crystal; case; method; cell volume per atom [Å³/atom]; measured
h-BN; [1-100] axis strained uniaxially by -1.6%; rev-vdW-DF2; 8.8; unstrained BN (P63/mmc): volume = 9.04 Å³/atom (diffraction)